{"formula": "NaLi2Sb", "sg": "Fm-3m", "xc": "r2SCANh", "calculated electronic band gap [eV]": 1.57}
{"formula": "Sr2InTaO6", "sg": "I4/m", "lab value": "Sr2InTaO6 (P21/c): band gap = 3.84 eV (powder, diffuse reflectance)", "xc": "DD-RSH-CAM with spin-orbit coupling", "calculated electronic band gap [eV]": 7.26}
{"formula": "Ni4BeAs", "sg": "P21/m", "xc": "DFT-PBE", "density [g/cm^3]": 8.05, "ΔE vs. competing phases [meV atom⁻¹]": 39, "cohesive energy per atom [eV atom⁻¹]": 4.54, "density of states at the Fermi level [per eV per atom]": 0.43}
{"formula": "LiNiFeO3", "sg": "R3m", "xc": "DFT (r2SCAN)", "max. atomic moment [μ_B]": 3.74, "Js [T]": 0.00, "lowest energy among non-FM spin configurations, referenced to FM [meV per magnetic atom]": -97.2}